Simulation summary

## Al₂CuGaLa in I4mm, No. 107, (001) in-plane biaxial strain of -1.5%
PBEsol+D3(BJ) results
density of states within about 0.2 eV of the Fermi level: 0.265 states/eV per atom
energy relative to the unstrained cell: 3.536 meV/atom
mean in-plane stress, positive in tension: -2.078 GPa

## TaNb3Ti2C3 in P3m1
r²SCAN results
formation energy: -0.7 eV/atom

## AlMg₃Sc₄ in P4/mmm, No. 123
mBEEF results
volume: 22 Å³/atom

## Pd₂W in I4/mmm, No. 139
HSE06 results
density of states within about 0.2 eV of the Fermi level: 0.368 states/eV per atom
mean Fermi velocity: 2.658 10⁵ m/s

## GaAlIn2As2PSb in Pm
LDA results
formation energy: -0.2 eV/atom

## 8H-ZnS in P63mc, at 12 GPa
PET-OMAD-S (machine-learned potential) results
mean lattice thermal conductivity at 300 K: 19.04 W/(m K)
lattice thermal conductivity across the c axis at 300 K: 20.07 W/(m K)
lattice thermal conductivity along the c axis at 300 K: 16.99 W/(m K)
mean lattice thermal conductivity at 300 K with a single isotope of each element: 21.42 W/(m K)
measured: ZnS (F-43m) at ambient pressure: thermal conductivity = 27 W/(m K) (300 K); ZnS (phase not stated) at ambient pressure: thermal conductivity = 27 W/(m K) (grade ZnS(m)); ZnS (wurtzite, P63mc) at ambient pressure: thermal conductivity = 27 W/(m K) (in the basal plane)

## NRuTa₂ in P6̄m2, No. 187
PBEsol results
volume: 13 Å³/atom

## IrNb₂Pd in P4/mmm, No. 123
PBEsol results
remark: without LO-TO splitting
highest zone-center phonon frequency: 232 cm-1

## Zr3O in R-3c
HSE06 results
density of states within about 0.4 eV of the Fermi level: 0.335 states/eV per atom

## Ca2BiI in R-3m
HISS+SOC results
calculated band gap: 1.3 eV

## FeSi-type AlPd, (001) in-plane biaxial strain of +2%
PET-MAD-S 1.6 (machine-learned potential) results
remark: without LO-TO splitting
highest zone-center phonon frequency: 316 cm-1

## AgCuCdSnSe4 in I-4
PET-OMat-S (machine-learned potential) results
formation energy: -0.3 eV/atom